Simulation summary

## LaScPt2Zn [#22]
PBEsol+U results
density of states N(E) averaged over approximately EF ± 0.4 eV: 0.687 states/eV per atom

## InBiSnS [#160]
PET-OMat-S (machine-learned potential) results
C44: 11.89 GPa
Poisson's ratio (Hill): 0.344
polycrystalline P-wave velocity: 2.460 km/s
vt (polycrystal): 1.201 km/s
Debye temperature (elastic): 124.5 K

## K2Au2Se3S [Amm2], on the lattice of Rb2Au2Se3S
DFT-r2SCAN results
mean distance to the closest neighbouring atom: 2.709 Å
average of the 14 shortest interatomic distances from the K site: 3.702 Å

## La3Zn2Sn2 [#71]
DFT-HSE06 results
density of states N(E) averaged over approximately EF ± 0.4 eV: 0.651 states/eV per atom

## Cu2Ga2Sn [#164]
PET-OMat-S (machine-learned potential) results
bulk modulus K: 67 GPa

## NaGaSe2 [#122]
DFT-r2SCAN results
average electron effective mass: 0.24 m0

## Hf2ZrTiN4 [#25]
DFT-r2SCAN results
cell volume per atom: 11.3 A^3/atom

## SrPtGe3 [#107], at 5 GPa
BEEF-vdW results
calculated bandgap: 0.00 eV
expt.: SrPtGe3 (BaNiSn3 type, I4mm) at ambient pressure: band gap 0 eV (a metal, no gap)

## Mg4STe3 [Pmn21]
SCAN+rVV10 results
E_form: -1.13 eV/atom

## Rb2MgCdAs2 [#115]
DFT-PBEsol results
remark: without LO-TO splitting
highest Γ-point phonon frequency: 258 1/cm

## B3 AlSb, -1% biaxial strain in the (111) plane
DFT-r2SCAN results
cell volume per atom: 29.1 A^3/atom
expt.: unstrained AlSb (F-43m): volume 28.86 Å³/atom (diffraction)

## BaZn2As2 [#123]
rSCAN results
cell volume per atom: 22.6 A^3/atom
expt.: BaZn2As2 (Pnma): volume 23.19 Å³/atom (diffraction)